r2SCAN meta-GGA gives Y2Zn17 intermetallic (R-3m) an atomic volume of 15 Å^3/atom. Experimentally, it has a volume of 16.07 Å³/atom (diffraction).
r2SCAN+rVV10 gives GeTaTe6 (C2/m) a n(Ge 4s) per atom summed over filled states of 1.6, a band center ε_4s − EF of occupied Ge states of -8.65 eV, a n(Ge 4p) per atom summed over filled states of 2.4, a n(Ta 5d) per atom summed over filled states of 4.0, a band center ε_5d − EF of occupied Ta states of -3.28 eV and a n(Te 5s) per atom summed over filled states of 1.9.
r2SCAN meta-GGA gives Nb3NiRu2 intermetallic (Cmmm) a plasma frequency of 2.79 eV, an RMS Fermi velocity of 3.10 ×10⁵ m/s, a resistivity–mean free path product (ρλ) of 21.2 ×10⁻¹⁶ Ω m², a ħω_p,min of 2.14 eV, a largest principal value of ωp of 3.58 eV and a resistivity scaling figure of merit ρλ for the best axis of 13.6 ×10⁻¹⁶ Ω m².
r2SCAN + spin-orbit coupling gives Ba2Mg7F18 (P-1) a spin splitting ΔEVB of 0.00 meV, a valence-band spin-splitting coefficient α of 0.00 eV Å, a CB spin splitting of 0.00 meV and a spin-splitting strength α in the conduction band of 0.00 eV Å.
r2SCAN meta-GGA gives Sr3Ca4Sn3N2 (Cmmm) a reflectivity (450 nm) of 41 %, a reflectivity (550 nm) of 39 %, a reflectivity (633 nm) of 41 % and a reflectivity (650 nm) of 40 %.
r2SCAN meta-GGA gives ScMgIrPt intermetallic (P4mm) a K0 of 155 GPa.
r2SCAN meta-GGA predicts that Co2Ni3 intermetallic (I4/mmm) has a Fermi-level density of states of 0.73 per eV per atom.
r2SCAN meta-GGA predicts that dolomite-type BaTi(BO3)2 (R-3) has a basal-plane hole effective mass of 1.7 m_0 and a hole effective mass along c of 19 m_0.